DFT results

| Crystal | Symmetry | Case | measured | Theory | Volume [Å³/atom] |
|---|---|---|---|---|---|
| SnGe3 | R3m | - | - | GGA-PBE | 27.2 |
| trigonal Ga2AlNAs2 | P3m1 | (0001)-plane biaxial strain: -0.75% | - | GGA-PBE | 19.2 |
| tetragonal Ge5SiN8 | I-4 | - | - | GGA-PBEsol | 11.0 |
| rhombohedral scandium orthoaluminate (ScAlO3) | R3 | R3-ordered, unlike-pair fraction 50% | ScAlO3 (Pnma): volume 9.30 Å³/atom (diffraction) | GGA-PBEsol | 10.0 |
| monoclinic HfSnS4 | P2/m | - | - | PBE+D3(BJ) | 22.2 |
| neighborite (sodium magnesium trifluoride) | - | under uniaxial strain of +3% in the [100] direction | unstrained NaMgF3 (Pnma): volume 11.21 Å³/atom (200 K, diffraction) | GGA-PBEsol | 11.4 |
| orthorhombic W3MoSe8 | Pmm2 | - | - | GFN1-xTB (tight binding) | 19.0 |
| trigonal Cd3S2Se | P3m1 | (10-10)-plane biaxial strain: -3% | - | PET-OMAD-S (machine-learned potential) | 25.2 |